Calculated properties

Within PBEsol, the point defect Nb_{Ta} in Pd9Ta2Mg (P4/mmm) (1 in every 8 substituted) is found to have a D(E) averaged from about 0.4 eV below to about 0.4 eV above EF of 0.497 states/eV per atom.

Cr substituting for Mg in MgB4 (Pnma) (1 in 8) was studied in PBEsol+DMFT, where its largest local d moment surviving at long times in the paramagnet equals 4.130 μB and its max. instantaneous d moment equals 4.246 μB.

A neutral Sn-on-Ge antisite in GeSi3C3Sn (Pm) (32-atom cell, from the pure elements) was studied in r2SCAN, where its formation enthalpy equals 2.02 eV.

Within PBEsol, InPt4 (Imma) is found to have a D(E) averaged from about 0.2 eV below to about 0.2 eV above EF of 0.648 states/eV per atom.

Within r²SCAN+rVV10, the neutral point defect Ti_{Zn} (next to 4 Ni and 8 Zn) in Zn5NiTi2 (I4/mmm) (32 atoms per supercell, pure elements as reference) is found to have a formation enthalpy of 0.01 eV.

The (010) surface of PdNi3 (C2/m) (7.7 Å film) was studied in PBEsol, where its work function φ equals 4.67 eV.

The point defect Pt_{Rh} (site 3 of 3) in Co4Rh3Ru5 (P3m1) (dopant: Pt, 11.1%) was studied in HSE06, where its D(E) averaged from about 0.4 eV below to about 0.4 eV above EF equals 0.588 states/eV per atom, its near-EF spin polarization equals -0.92 %, its total spin moment ms of the cell equals 30.59 μB and its highest spin moment of any atom equals 2.320 μB.

Within PBEsol+D3, PbRb2O3 (Pnma) is found to have a calculated band-gap energy of 1.45 eV.

Within rVV10, a nanosheet of Te2Se (R3m) (thickness 1 layer) (remark: doubtful) is found to have an E_vac − E_CBM of 5.18 eV.

Within LDA, Mg3S2Se (Immm) is found to have a volume per atom of 17.8 Å³/atom.

L21 Ru2TiSi was studied in M06-SX, where its calculated band-gap energy equals 1.02 eV. When Ru2TiSi (Fm-3m) is measured, the band gap is 0.24 eV (polycrystal).

Within HSE06, the neutral point defect In_{Ga} (site 2 of 2) in Al2Ga3InN6 (C222) (periodic cell with 24 atoms) is found to have a calculated maximum bandgap in the neighbourhood of the Fermi energy of 2.884 eV and a calculated occupied-unoccupied gap of 2.884 eV.